First-principles data

monoclinic CoNiGeSi (P21, No. 4), (100) slab, 13.7 Å thick film by WC => density of states within about 0.2 eV of the Fermi energy 0.552 states/eV per atom
trigonal NbSiC2 (P3m1, No. 156), (11-20) slab, 8.0 Å thick film by PBEsol => density of states within about 0.2 eV of the Fermi energy 0.328 states/eV per atom
eta-AuSn4 (Ccce), (110) surface, 11.5 Å film by r2SCAN (remark: doubtful) => density of states within about 0.2 eV of the Fermi energy 0.389 states/eV per atom
SnGeSi (P3m1) by optB86b-vdW (remark: doubtful) => density of states within about 0.2 eV of the Fermi energy 0.040 states/eV per atom
MoPt2, thin (001)-oriented layer, roughly 12 Å in thickness, outermost Pt sites occupied by Ag by PBEsol => density of states within about 0.2 eV of the Fermi energy 0.724 states/eV per atom
L12 Fe3Ge, (111) slab, 6.3 Å thick film by LDA (remark: doubtful) => density of states within about 0.2 eV of the Fermi energy 0.782 states/eV per atom, spin polarization ratio near the Fermi energy -54.97 %
cubic TiCo (Pm-3m, No. 221) by PBE => density of states within about 0.2 eV of the Fermi energy 0.929 states/eV per atom, average Fermi velocity 3.494 10⁵ m/s, largest local spin magnetic moment μ_spin 0.884 μB
Ni2GeSi (P21), (001) surface, 13.8 Å film by PBEsol => density of states within about 0.2 eV of the Fermi energy 0.436 states/eV per atom
monoclinic CoPtSi2 (P21, No. 4), (001) slab, 14.1 Å thick film by PBEsol => density of states within about 0.2 eV of the Fermi energy 0.340 states/eV per atom
CoAl5, thin (001)-oriented layer, approximately 13 Å thick, {111} in cubic notation by LDA => density of states within about 0.2 eV of the Fermi energy 0.536 states/eV per atom
Ti2O, (10-10) film, about 10 Å thick by PBEsol+U => density of states within about 0.2 eV of the Fermi energy 1.132 states/eV per atom
B2 NiAl (Pm-3m, No. 221) by PBEsol => density of states within about 0.2 eV of the Fermi energy 0.425 states/eV per atom
orthorhombic Ta2CN (Imm2, No. 44), (100) slab, 7.4 Å thick film by PW91 => density of states within about 0.2 eV of the Fermi energy 0.563 states/eV per atom
cubic Li3Au (Fm-3m, No. 225), (110) slab, 11.0 Å thick film by PBEsol => density of states within about 0.2 eV of the Fermi energy 0.397 states/eV per atom
orthorhombic La2Co3 (Cmce, No. 64) by PBEsol => density of states within about 0.2 eV of the Fermi energy 0.902 states/eV per atom, spin polarization ratio near the Fermi energy -28.30 %, largest local spin magnetic moment μ_spin 0.780 μB; vs measured: ordered moment = 0.35 μB (powder, for Co, neutron diffraction)
tetragonal RhCoAl2 (P4/mmm, No. 123), (110) slab, 8.3 Å thick film by r2SCAN => density of states within about 0.2 eV of the Fermi energy 0.329 states/eV per atom, spin polarization ratio near the Fermi energy -22.61 %, largest local spin magnetic moment μ_spin 1.142 μB
orthorhombic MoGe2, (001) slab, 12.8 Å thick film by LDA => density of states within about 0.2 eV of the Fermi energy 0.373 states/eV per atom
L12 AlFe3 (Pm-3m), (111) surface, 4.2 Å film by PBEsol => density of states within about 0.2 eV of the Fermi energy 1.150 states/eV per atom, spin polarization ratio near the Fermi energy -55.32 %, largest local spin magnetic moment μ_spin 2.386 μB
orthorhombic HfTaSi (Ima2, No. 46) by r2SCAN => density of states within about 0.2 eV of the Fermi energy 0.491 states/eV per atom
hexagonal ThNiIn (P-62m, No. 189), (10-10) slab, 18.8 Å thick film by r2SCAN => density of states within about 0.2 eV of the Fermi energy 0.617 states/eV per atom
MoRu (P-6m2), (11-20) surface, 6.8 Å film by PBEsol => density of states within about 0.2 eV of the Fermi energy 1.157 states/eV per atom
B2 NiMn (Pm-3m, No. 221), (110) slab, 6.1 Å thick film by PBE => density of states within about 0.2 eV of the Fermi energy 0.780 states/eV per atom, spin polarization ratio near the Fermi energy -14.54 %, largest local spin magnetic moment μ_spin 3.568 μB
L21 ScCu2In, (110) slab, 6.7 Å thick film by PBEsol => density of states within about 0.2 eV of the Fermi energy 0.632 states/eV per atom
cubic PdSe2 (Pa-3, No. 205), (100) slab, 12.4 Å thick film by PW91 => density of states within about 0.2 eV of the Fermi energy 0.453 states/eV per atom